First-principles data

delafossite-type CuNbN2
functional: r2SCANh
calculated bandgap: 1.1 eV
measured: optical gap 1.3 eV (optical absorption onset)

tetragonal Ca2CdZnS4 (I-42m)
functional: hybrid DFT (HSE06)
calculated Eg^dir: 3.30 eV